Computed values

SnMgBr6 (space group #149) by PBEsol+D3(BJ) => calculated minimum vertical band gap 0.297 eV
orthorhombic tridymite (SiO2) (space group #20), under biaxial strain of +2.4% in the (010) plane, other dimensions fixed by DFT-HSE06 => calculated minimum vertical band gap 7.303 eV, energy relative to the unstrained structure 1.417 meV/atom, mean biaxial stress (tension positive) 0.914 GPa; vs experiment: unstrained SiO2 (P42/mnm): optical gap = 8.75 eV (single crystal, 290 K, optical absorption threshold)